At the HSE06 level, lutetium sulfide (R-3m) shows a computed band gap of 3.10 eV. Measurements on Lu2S3 (R-3c) find a band gap of 3.44 eV (295 K, optical absorption edge). According to r2SCAN+rVV10, GeMg14Te16 (I-42m) has a computed band gap of 0.70 eV. At the HSE06 level, GaSiTe (R-3m) shows a computed band gap of 1.17 eV. According to HSE06, Mg2PI (P-3m1) has a computed band gap of 3.14 eV. According to HSE06, P2Se4Si2Zn3 (I-42d) has a computed band gap of 2.68 eV. According to HSE06, Cs4S7Sb4Te (P-1) has a computed band gap of 2.36 eV. According to HSE06, GeSSnTe (R3m) has a computed band gap of 0.67 eV. At the r²SCAN level, Au7Pd3 (P3) shows a computed band gap of 0.00 eV. At the r²SCAN level, AgAlTe4Zn2 (Pmn2_1) shows a computed band gap of 1.71 eV. According to r²SCAN, La3Ir2O (C2/c) has a computed band gap of 0.00 eV. At the HSE06 level, Hg2InLiTe4 (I-42m) shows a computed band gap of 1.20 eV. According to r²SCAN, BeS2Zn (Cm) has a computed band gap of 3.49 eV.